[r²SCAN] triclinic Al7P3As4 in P1, substitutional germanium on the arsenic site (GeAs) (site 4 of 4), 1 in 8: lattice constant a = 3.918 Å, lattice constant b = 6.848 Å, lattice constant c = 11.98 Å, mean distance from the doped site to its 4 nearest neighbours = 2.465 Å, change in volume per atom = 0.344 %
[r²SCAN] orthorhombic Ga2AgPtSr in Cmme: lattice constant a = 6.299 Å, lattice constant b = 6.317 Å, lattice constant c = 10.44 Å
[r²SCAN] tetragonal distrontium stannate in P4_2/ncm, substitutional lutetium on the tin site (LuSn), 1 in 4: lattice constant a = 5.852 Å, lattice constant c = 12.50 Å, mean distance from the doped site to its 6 nearest neighbours = 2.144 Å, change in volume per atom = 2.154 %
[HSE] monoclinic VLiSi2O6 in C2/c: lattice constant a = 9.654 Å, lattice constant b = 8.794 Å, lattice constant c = 5.295 Å, density = 3.322 g/cm³, mean distance to the nearest neighbour = 1.691 Å, β of the conventional cell = 110.9 ° [experimental value: a = 9.657, b = 8.623, c = 5.287 Å (powder, 295 K, X-ray diffraction, on the paper's own axes)]
[r²SCAN] cubic ZnCuLaMg in F-43m: lattice constant a = 6.962 Å
[r²SCAN] hexagonal CoIrV in P6_3/mmc: lattice constant a = 4.038 Å, lattice constant c = 5.224 Å
[r²SCAN] MgTa3Fe8 in Cm: lattice constant a = 8.381 Å, lattice constant b = 4.839 Å, lattice constant c = 8.395 Å
[GGA-PBEsol] tetragonal Cu4Ni5Co in P4/mmm, substitutional zinc on the copper site (ZnCu) (site 2 of 2), 25% Zn: lattice constant a = 2.507 Å, lattice constant c = 17.25 Å, mean distance from the doped site to its 12 nearest neighbours = 2.501 Å, change in volume per atom = 1.317 %
[r²SCAN] rhombohedral In2CS in R-3m: lattice constant a = 3.575 Å, lattice constant c = 18.33 Å, density = 6.720 g/cm³, mean distance to the nearest neighbour = 2.491 Å, mean distance from In to its 6 nearest neighbours = 2.579 Å
[r²SCAN] SiBiTe3, substitutional lead on the bismuth site (PbBi) in a sheet, 1 in 6: lattice constant a = 7.328 Å, height between the outermost atoms = 4.017 Å, mean distance from the doped site to its 6 nearest neighbours = 3.211 Å, change in area per atom = -0.201 %
[r2SCAN+rVV10] triclinic SnW2S4Se2 in P1, substitutional tellurium on the sulfur site (TeS) (site 4 of 4), 1 in 16: lattice constant a = 3.346 Å, lattice constant b = 6.633 Å, lattice constant c = 9.164 Å, mean distance from the doped site to its 3 nearest neighbours = 2.810 Å, change in volume per atom = 2.052 %
[r²SCAN] trigonal CaBa2S3 in P-3m1, substitutional arsenic on the sulfur site (AsS) (next to 3 Ba and 3 Ca), 1 in 12: lattice constant a = 4.405 Å, lattice constant c = 10.71 Å, mean distance from the doped site to its 6 nearest neighbours = 3.141 Å, change in volume per atom = 1.387 %
[r²SCAN] hexagonal Ga2ZnAu2 in P6_3/mmc, substitutional cadmium on the gold site (CdAu), 1 in 12: lattice constant a = 4.049 Å, lattice constant c = 13.22 Å, mean distance from the doped site to its 8 nearest neighbours = 2.771 Å, change in volume per atom = 0.988 %
[GGA-PBEsol] tetragonal AlPt3 in P4/mbm: lattice constant a = 5.452 Å, lattice constant c = 7.832 Å, density = 17.47 g/cm³, mean distance to the nearest neighbour = 2.608 Å, mean distance from Pt to its 12 nearest neighbours = 2.755 Å [experimental value: a = 5.465, c = 7.804 Å (GaPt3 type, powder XRD with LaB6 standard); AlPt3 (phase not stated): density 17.453 g/cm³ (X-ray)]
[r²SCAN] monoclinic Zr2La2GeO9 in C2/m, substitutional fluorine on the oxygen site (FO) (site 7 of 7), 1 in 18: lattice constant a = 17.73 Å, lattice constant b = 6.117 Å, lattice constant c = 7.786 Å, mean distance from the doped site to its 2 nearest neighbours = 2.290 Å, change in volume per atom = -0.130 %
[r²SCAN] tetragonal ordered Mg0.25Hg0.25Zn0.5Se in I-42m, substitutional iodine on the selenium site (ISe), 1 in 16: lattice constant a = 5.857 Å, lattice constant c = 12.04 Å, mean distance from the doped site to its 4 nearest neighbours = 3.011 Å, change in volume per atom = 2.543 %
[HSE] orthorhombic ordered CdSe0.2Te0.8 in Imm2: lattice constant a = 4.584 Å, lattice constant b = 22.93 Å, lattice constant c = 6.468 Å, density = 5.627 g/cm³, mean distance to the nearest neighbour = 2.771 Å, shortest distance between two atoms = 2.675 Å
[r2SCAN+rVV10] rhombohedral PbAt2 in R-3m: lattice constant a = 4.607 Å, lattice constant c = 21.92 Å, density = 7.756 g/cm³, mean distance to the nearest neighbour = 3.312 Å, mean spacing of the layers = 7.306 Å
[r²SCAN] cubic Sn3LaBa4O12 in Im-3m: lattice constant a = 8.537 Å
[HSE] IrAsTe in P213: lattice constant a = 6.168 Å, density = 11.18 g/cm³, mean distance to the nearest neighbour = 2.536 Å, shortest distance between two atoms = 2.505 Å [experimental value: IrAsTe (pyrite type, Pa-3): density 11.19 g/cm³ (298 K, X-ray density)]
[r²SCAN] orthorhombic Al6PAs5 in C222: lattice constant a = 5.647 Å, lattice constant b = 16.91 Å, lattice constant c = 5.647 Å
[r2SCAN+rVV10] Ge2MnSe4 in R-3m, Al substituting for Mn, 1 in 4: lattice constant a = 3.710 Å, lattice constant c = 38.79 Å, mean distance from the doped site to its 6 nearest neighbours = 2.551 Å, change in volume per atom = 0.528 %
[r²SCAN] orthorhombic RhIr3La2Si4 in C222, substitutional indium on the silicon site (InSi) (next to 4 Ir and 1 Si), 1 in 12: lattice constant a = 5.868 Å, lattice constant b = 5.869 Å, lattice constant c = 10.47 Å, mean distance from the doped site to its 5 nearest neighbours = 2.654 Å, change in volume per atom = 2.092 %
[r²SCAN] hexagonal MoNbN2 in P6_3/mmc, substitutional fluorine on the nitrogen site (FN), 6.25% F: lattice constant a = 2.909 Å, lattice constant c = 11.56 Å, change in volume per atom = 1.396 %